r2SCANh gives orthorhombic CrVO4 (space group Cmcm) a r2SCANh band gap of 3.26 eV and a difference between the direct and fundamental band gaps (r2SCANh) of 0.24 eV. When CrVO4 (Cmcm) is measured, the optical gap is 2.62 eV (from a Tauc plot for direct transitions, at room temperature, by optical absorption, on a pressed polycrystalline pellet).